Computed values

According to r2SCAN+D3(BJ), a (11-20)-oriented surface of In2GaAlN4 (P3m1, #156) (6.7 Å thin film) has an electron affinity of 4.36 eV.
At the GGA-PBEsol level, a (11-20)-oriented surface of CdZnSe2 (P3m1, #156) (8.4 Å thin film) shows an electron affinity of 4.22 eV.
According to RPBE, the (11-20) surface of InY2AlN4 (P3m1) (5.4 Å film) has an electron affinity of 2.38 eV.
According to rSCAN, a (11-20)-oriented surface of SiGe (R-3m, #166) (hydrogen-terminated film, 5.9 Å thick) has an electron affinity of 3.19 eV.
At the r2SCAN+D4 level, an isolated sheet of alpha-magnesium chloride (3-layer-thick film) shows an electron affinity of 1.82 eV.
At the GGA-PBE level, a (100)-oriented surface of In3AsSb2 (I-4m2, #119) (6.9 Å thin film) shows an electron affinity of 4.31 eV.
At the WC level, the (11-20) surface of wurtzite AlAs (P63mc) (8.0 Å film) shows an electron affinity of 3.80 eV. In the lab, AlAs (F-43m) shows an electron affinity of 3.5 eV (approximate value).
At the GGA-PBE level, an isolated sheet of SnPtS4 shows an electron affinity of 4.77 eV.
According to optB86b-vdW, the (10-10) surface of wurtzite GaN (P63mc) (5.5 Å film) has an electron affinity of 4.06 eV. Measurements on it find an electron affinity of 4.06 eV ((10-10) face, scanning tunnelling spectroscopy in vacuum).
According to HSE06@PBE, an isolated sheet of indium monoselenide (InSe) (R3m, #160) (2-layer-thick film) has an electron affinity of 4.32 eV. Experimentally, InSe (layered, R3m) has an electron affinity of 4.45 eV (few layers).
According to GGA-PBE, a (11-20)-oriented surface of HgZnS2 (P3m1, #156) (3.9 Å thin film) has an electron affinity of 3.66 eV.
According to GGA-PBEsol, an isolated sheet of SnAsSe3 has an electron affinity of 4.51 eV.
According to MS2, a (110)-oriented surface of indium antimonide (InSb) (6.9 Å thin film) has an electron affinity of 4.48 eV. Experimentally, it has an electron affinity of 4.59 eV (single crystal, (110) face, photoelectric threshold minus gap).
At the LDA level, an isolated sheet of gallium telluride (GaTe) (R3m, #160) (3-layer-thick film) (remark: doubtful) shows an electron affinity of 4.33 eV.
According to vdW-DF, a (010)-oriented surface of Sc3InAlN5 (Imm2, #44) (6.7 Å thin film) has an electron affinity of 2.90 eV.
According to AM05, an isolated sheet of GeSb2Se2Te2 (R3m, #160) (1L nanosheet) (remark: doubtful) has an electron affinity of 5.01 eV.
According to r2SCAN+rVV10, an isolated sheet of Al2TeSe (R3m, #160) (1L nanosheet) (remark: doubtful) has an electron affinity of 3.60 eV.
According to rev-vdW-DF2, an isolated sheet of germanane (germanium monohydride) (P-3m1, #164) (3-layer-thick film) has an electron affinity of 4.23 eV.
At the GGA-PBEsol level, the (0001) surface of Li3Bi (P63/mmc) (8.5 Å film) shows an electron affinity of 2.12 eV.
According to r2SCAN+D3(BJ)-ATM, a (10-10)-oriented surface of Cu2InAlO4 (P-3m1, #164) (5.3 Å thin film) has an electron affinity of 4.07 eV.
According to HSE06@PBE, an isolated sheet of In4Ga2TeSe5 (Cm, #8) (1L nanosheet) has an electron affinity of 4.10 eV.
According to r²SCAN, a (010)-oriented surface of MgZn2O3 (Imm2, #44) (4.9 Å thin film) has an electron affinity of 3.67 eV.
According to PBE+D3(BJ), the (010) surface of InGa4As3Sb2 (Imm2) (8.5 Å film) has an electron affinity of 4.14 eV.
At the HSE06@PBE level, the (001) surface of rock-salt MgS (Fm-3m) (7.8 Å film) shows an electron affinity of 2.36 eV.